Within PBEsol, AlGaN$_{2}$ (P4/mmm) (remark: without LO-TO splitting) is found to have a highest-frequency Γ mode without LO–TO splitting of 642 cm^-1.

InBNSb (R3m) was studied in PBEsol (remark: without LO-TO splitting), where its highest-frequency Γ mode without LO–TO splitting equals 894 cm^-1.

ZnSiN$_{2}$ (R-3m) was studied in SevenNet-l3i5 (machine-learned potential) (remark: without LO-TO splitting), where its highest-frequency Γ mode without LO–TO splitting equals 775 cm^-1.

MgZnO2 (R-3m) was studied in PET-OMAD-S (machine-learned potential) (remark: without LO-TO splitting), where its highest-frequency Γ mode without LO–TO splitting equals 535 cm^-1.

Within PBEsol, NaCl-type KBr (remark: without LO-TO splitting) is found to have a highest-frequency Γ mode without LO–TO splitting of 115 cm^-1. In experiments on KBr (Fm-3m), the highest zone-centre phonon is 115 cm⁻¹ (film, far-infrared transmission).

NiMoWNb (F-43m) was studied in LDA (remark: without LO-TO splitting), where its highest-frequency Γ mode without LO–TO splitting equals 230 cm^-1.

Within PBEsol, CsCl-type RbI (Pm-3m) (remark: without LO-TO splitting) is found to have a highest-frequency Γ mode without LO–TO splitting of 62 cm^-1. As measured, RbI (Fm-3m) has a highest zone-centre phonon of 76 cm⁻¹ (film, far-infrared transmission).

Within PBEsol, Nb$_{2}$TiCN$_{2}$ (I4/mmm) (remark: without LO-TO splitting) is found to have a highest-frequency Γ mode without LO–TO splitting of 726 cm^-1.

TiMoN$_{2}$ (R3m) was studied in PBEsol (remark: without LO-TO splitting), where its highest-frequency Γ mode without LO–TO splitting equals 607 cm^-1.

zinc-blende GaSb (F-43m) (-1% biaxial strain in the (001) plane) was studied in PET-MAD-S 1.6 (machine-learned potential) (remark: without LO-TO splitting), where its highest-frequency Γ mode without LO–TO splitting equals 225 cm^-1. Experimentally, unstrained GaSb (zinc blende, F-43m) has a highest zone-centre phonon of 225.6 cm⁻¹ (Raman scattering).

HfCu2In (Fm-3m) was studied in PET-OMAD-S (machine-learned potential) (remark: without LO-TO splitting), where its highest-frequency Γ mode without LO–TO splitting equals 171 cm^-1.

Within PET-OMAD-S (machine-learned potential), alpha-Zr (P63/mmc) (at 4.5 GPa) (remark: without LO-TO splitting) is found to have a highest-frequency Γ mode without LO–TO splitting of 180 cm^-1.

Zr$_{2}$NbCN$_{2}$ (P3m1) was studied in PET-OMAD-S (machine-learned potential) (remark: without LO-TO splitting), where its highest-frequency Γ mode without LO–TO splitting equals 619 cm^-1.

Within r2SCAN, Mg$_{2}$Si (Fm-3m) (-2.25% isotropic strain within the (001) plane) (remark: without LO-TO splitting) is found to have a highest-frequency Γ mode without LO–TO splitting of 306 cm^-1. As measured, unstrained Mg2Si (Fm-3m) has a highest zone-centre phonon of 267 cm⁻¹ (at 300 K).

rock-salt TiC (Fm-3m) was studied in r2SCAN (remark: without LO-TO splitting), where its highest-frequency Γ mode without LO–TO splitting equals 512 cm^-1.

rutile MgF$_{2}$ was studied in PET-OMAD-S (machine-learned potential) (remark: without LO-TO splitting), where its highest-frequency Γ mode without LO–TO splitting equals 500 cm^-1. When it is measured, the highest zone-centre phonon is 511.2 cm⁻¹ (rutile, single crystal, 300 K, Raman spectroscopy).